DFT results

Compound & Symmetry & System & Method & Remark & Result & experiment \\
\hline
rhombohedral Mn3TeO6 & R-3, no. 148 & -1% [11-20] uniaxial strain & PBEsol & - & volume 12.0 Å³ per atom & unstrained Mn3TeO6 (R-3): volume = 12.11 Å³/atom (293 K, diffraction) \\
orthorhombic ordered MgS0.5Se0.5 & Pmn21, no. 31 & - & revPBE & - & volume 26.2 Å³ per atom & - \\
orthorhombic Ba3B2As4 & P212121, no. 19 & under 8 GPa pressure & PBEsol & - & lattice constant b 12.85 Å; lattice constant c 15.85 Å; density 5.639 g/cm³; mean distance to the nearest neighbour 2.249 Å; shortest distance from B to its first shell of neighbours 1.846 Å; longest distance from B to its first shell of neighbours 1.907 Å & - \\
orthorhombic AgNO2 & Imm2, no. 44 & +2.4% uniaxial deformation along [100], cell otherwise fixed & LDA & - & hole mass (harmonic mean over directions) 1.359 m_e; energy relative to the unstrained cell 0.841 meV/atom; uniaxial stress, positive in tension 0.867 GPa & - \\
LiSrNb2O6 & Cmmm & - & PBE & - & calculated band gap 0.00 eV & - \\
cubic Li3Ge & Fm-3m, no. 225 & - & r2SCAN+D3(BJ) & - & bulk modulus 36 GPa & - \\
hexagonal Ba3Ir2CrO9 & P63/mmc, no. 194 & - & PBE+U & - & lattice constant a 5.769 Å; lattice constant c 14.42 Å & - \\
trigonal Mg2Cd2HgTe5 & P3m1, no. 156 & - & r2SCAN+D3(BJ) & doubtful: it includes the strain energy of another functional's geometry & formation energy -0.64 eV per atom & - \\
monoclinic ordered Sn0.625Ge0.125Si0.25 & Cm, no. 8 & - & GFN1-xTB (tight binding) & - & bulk modulus 59 GPa & - \\
MgCd2ZnTe4 & Cm & +4.5% shear strain between [100] and [010] & r2SCAN & - & mean distance to the nearest neighbour 2.734 Å; shortest distance from Zn to its first shell of neighbours 2.655 Å; longest distance from Zn to its first shell of neighbours 2.714 Å & - \\
trigonal CaMn2SbBi & P3m1, no. 156 & -0.8% [11-20] uniaxial strain & PBEsol & - & net magnetic moment 0.00 μB per atom & - \\
BaSr2Hf3O9 & P-3m1 & - & r2SCAN & doubtful & hole mass (harmonic mean over directions) 1.249 m_e & - \\
monoclinic HfS2 & P21/c, no. 14 & - & PBEsol & - & density 6.889 g/cm³; mean distance to the nearest neighbour 2.514 Å; lattice constant a 5.989 Å; lattice constant b 6.314 Å; lattice constant c 6.261 Å; β of the conventional cell 98.85 ° & HfS2 (hexagonal, P-3m1): density = 6 g/cm³ \\
AlBAs2 & P-6m2 & - & PBE+D3(BJ) & - & volume 18.7 Å³ per atom & - \\
hexagonal MgCo6Ge6 & P6/mmm, no. 191 & +2.4% [11-20] uniaxial strain & PBEsol & - & volume 12.8 Å³ per atom & unstrained MgCo6Ge6 (P6/mmm): volume = 13.27 Å³/atom (diffraction) \\
tetragonal RbK2MnF7 & P4/mbm, no. 127 & - & PBE+U & - & volume 16.9 Å³ per atom & - \\